Calculated properties

Ba2AlAtO6 (Fm-3m) by DFT (r2SCAN) (remark: with spin-orbit coupling) → energy above competing phases 31 meV/atom
Ta2Co3Ge (P6_3/mmc) by DFT (r2SCAN) → calculated band gap 0.00 eV
HfVZn2 (Pmn2_1) by DFT (r2SCAN) → density 9.46 g/cm³, energy above competing phases 2 meV/atom, cohesive energy 3.71 eV/atom, states at Fermi level 0.51 per eV per atom
HfRu5Cu2 (P3), no spin by DFT (r2SCAN) → calculated band gap 0.00 eV
GeIrO4 (I41md) by DFT (r2SCAN) → magnetic moment 0.00 μB/atom
La6Cr6O17 (C2) by the RPA on the spins' coupling (on r²SCAN+U's orbitals) → lead of parallel spins by the RPA -193 meV per magnetic atom
MnAl3 (I4/mmm) by DFT (r2SCAN) → formation energy -0.22 eV/atom [experiment: MnAl3 (phase not stated): formation enthalpy -15.3 kcal/mol (298 K)]
Nb8Tc2O25 (I-4), double counting: fixed, bands: pbesol, kelvin: 600 by PBEsol+DMFT at 600 K with a fixed double counting → magnetic ions' share of the states at the poorer edge of the gap by DMFT, taken as 0 if there is no gap or a wide band sets it 0.00 %
Mo2(BO3)F3 (R32) by DFT (r2SCAN) → largest altermagnetic splitting 0.07 eV, mean altermagnetic splitting 0.016 eV, lead of the best altermagnetic order over the best other 10.0 meV per magnetic atom
ilmenite-type MgMnO3, double counting: following, bands: pbesol, kelvin: 600 by PBEsol+DMFT at 600 K, paramagnetic → gap of the paramagnet by DMFT 2.5 eV, paramagnet's largest lasting local moment along one axis by DMFT 2.97 μB, largest instantaneous local moment along one axis by DMFT 3.17 μB
Ni3Fe5AlCr3O15N (Cm) by DFT (r2SCAN) → largest atomic moment 3.69 μB, lead of parallel spins over the best other order -238 meV per magnetic atom
CoMo3S4 (P-1) by DFT-PBEsol → shear modulus 58 GPa, Young's modulus 150 GPa
PdIn2Se4 (C2/c) by r²SCAN+rVV10 → volume 24.6 Å³/atom
Tl2BeSnTe4 (I-42m) by r²SCAN+rVV10 → magnetic moment 0.00 μB/atom
BiPtS3 (Pnma) by r²SCAN+rVV10 → density 8.06 g/cm³, energy above competing phases 115 meV/atom, cohesive energy 3.93 eV/atom, states at Fermi level 0.55 per eV per atom
CsSb2Cl7 (Pnma) by DFT (r2SCAN) → volume 33.9 Å³/atom
HfFe3Ag2As4 (P4mm) by r²SCAN+rVV10 → volume 16.3 Å³/atom
BaB3C2N (C2/c) by DFT (r2SCAN) → calculated band gap 0.00 eV
rocksalt yttrium(III) phosphide by r²SCAN+rVV10 → calculated band gap 0.00 eV [experiment: band gap 1.0 eV]
Al4Mo6O15 (R-3c) by r²SCAN+U → bulk modulus 213 GPa
Ti2CrMn (Fm-3m) by DFT (r2SCAN) → formation energy -0.02 eV/atom
Zn5Fe5GaGeS16 (P1) by hybrid DFT (HSE06) → calculated least direct gap 1.17 eV
ThMnAl (Imma) by DFT (r2SCAN) → volume 20.9 Å³/atom
Sc4Si3 (P1) by DFT (r2SCAN) → calculated band gap 0.00 eV
V2RuSi6 (C2) by DFT (r2SCAN) → calculated least direct gap 0.30 eV, calculated band gap with spin-orbit coupling 0.06 eV
Sm16AsS15 (Pmmm) by the free ion's multiplets → free f ion's effective moment at 300 K 1.6 μB
NbCr2GaC2 (P63/mmc) by DFT (r2SCAN) → largest atomic moment 1.88 μB, magnetisation 0.65 T, size of the spin polarisation at Fermi level 15 %, lead of parallel spins over the best other order 56 meV per magnetic atom
Nb3Pd4C3 (P4/nmm) by DFT (r2SCAN) → density 9.42 g/cm³, energy above competing phases 94 meV/atom, cohesive energy 6.22 eV/atom, states at Fermi level 0.45 per eV per atom
Mn2Au3Si (P4/nmm) by DFT (r2SCAN) → volume 16.2 Å³/atom
ScRhSi (Pnma) by DFT (r2SCAN) → formation energy -1.17 eV/atom
Ca2Ru3O8 (C2/m) by DFT (r2SCAN) → calculated band gap 0.37 eV
GaSe (P-6m2) by r²SCAN+rVV10 → bulk modulus 32 GPa [experiment: bulk modulus 28.6 GPa (the Reuss average, which is a lower bound, from measured elastic constants)]